First-principles data

r2SCAN run on Ga₃Fe (space group #136), +0.75% uniaxial strain parallel to [100] finished: V/N = 15.6 A^3/atom; vs experiment: unstrained Ga3Fe (P42/mnm): volume 16.12 Å³/atom (diffraction)
PBEsol run on Zr₅Te₄ (space group #87) finished: density of states within about 0.2 eV of the Fermi energy = 0.602 states/eV per atom
rVV10 run on MoV₂Te₆ (space group #2) finished: formation enthalpy = -0.18 eV per atom
MVS run on C₁₀H₁₀Br₂O₂ (space group #9), P = 2 GPa finished: hole conductivity effective mass (directional harmonic mean) = 2.169 mₑ
PBEsol+SOC run on SnMn₃ (space group #225), -1.5% uniaxial strain parallel to [001] (remark: not the ground state) finished: density of states within about 0.2 eV of the Fermi energy = 1.260 states/eV per atom, maximum site-projected spin moment = 2.544 μB, largest absolute orbital contribution to an atom's magnetic moment = 0.017 μB; vs experiment: unstrained SnMn3 (hexagonal, AB-stacked breathing kagome, P63/mmc): ordered moment 3 μB (for Mn, neutron diffraction)
r2SCAN+D3(BJ) run on C₁₀H₂₄P₂O₄ (space group #12), +1% uniaxial strain parallel to [001] finished: electron effective mass = 1.91 mₑ
r2SCAN run on In₂YNaI₆ (space group #146) finished: V/N = 43.1 A^3/atom
r2SCAN run on Cu₃Pt₂Co (space group #47) (remark: without LO-TO splitting) finished: top zone-centre optical mode = 233 cm-1
PET-OMat-S (machine-learned potential) run on AlIn₅P₅Sb (space group #156), +2% [1-100] uniaxial strain, lateral dimensions fixed finished: E_strain = 3.104 meV/atom, uniaxial stress (tension positive) = 1.819 GPa
MS2 run on AlInNb₄C₂ (space group #187) (remark: doubtful: it includes the strain energy of another functional's geometry) finished: formation enthalpy = -0.54 eV per atom
r2SCAN+D3(BJ) run on C3H3N7Se3 (space group P-1) finished: density ρ = 2.811 g cm⁻³, average nearest-neighbor distance = 1.364 Å, lattice parameter along the a axis = 4.922 Å, b = 7.454 Å, unit-cell parameter c = 12.32 Å, Se-site bond distance averaged over the first neighbor shell = 1.962 Å
HSE06 run on Au₃Li₄Sb (space group #139) finished: density of states within about 0.2 eV of the Fermi energy = 0.167 states/eV per atom, stiffness matrix element C11 = 101.7 GPa, stiffness matrix element C12 = 37.25 GPa, stiffness matrix element C13 = 36.97 GPa, stiffness matrix element C33 = 71.88 GPa, stiffness matrix element C44 = 42.26 GPa
SG4 run on Sn₂PbRb₂Se₄ (space group #12) (remark: doubtful) finished: hole conductivity effective mass (directional harmonic mean) = 0.501 mₑ
PBEsol run on SnCdAg₂Te₄ (space group #121), -1% uniaxial strain parallel to [001] finished: V/N = 32.8 A^3/atom
r2SCAN+D3(BJ) run on InAl5P2As4 (space group P3m1), -1.5% biaxial strain in the (0001) plane, other dimensions held finished: hole conductivity effective mass (directional harmonic mean) = 0.314 mₑ, median of the optical transition energies = 4.961 eV
r2SCAN run on HgAg₂SiS₄ (space group #31), -4.5% (001) biaxial strain finished: median of the optical transition energies = 5.503 eV, E_strain = 22.54 meV/atom, average in-plane stress (tensile positive) = -3.395 GPa
r2SCAN run on Zn₅MgTe₆ (space group #156) finished: hole conductivity effective mass (directional harmonic mean) = 0.306 mₑ
LDA run on NbBaB₄ (space group #191) finished: formation enthalpy = -0.38 eV per atom
HSEsol+SOC run on In₂AuCuPd₆ (space group #2) finished: calculated energy band gap = 0.00 eV
v2-sregTM run on Ni₅PtFeMn (space group #38), keeping the MnFeCoNi₅ lattice finished: density of states within about 0.2 eV of the Fermi energy = 0.598 states/eV per atom, spin polarization near EF = -36.01 %, maximum site-projected spin moment = 3.367 μB
rVV10 run on C₂HCl₅ (space group #62), +1.6% uniaxial strain parallel to [001] finished: calculated Eg^dir = 4.171 eV
r2SCAN run on γ-PbGe₄O₉, +1.2% uniaxial strain parallel to [100] (remark: doubtful) finished: hole conductivity effective mass (directional harmonic mean) = 3.022 mₑ
r2SCAN-L run on SnCaF₆ (space group #225) finished: V/N = 18.7 A^3/atom
PET-MAD-S 1.6 (machine-learned potential) run on Lu3Sb2Te (space group P63/mmc) finished: compression modulus = 66 GPa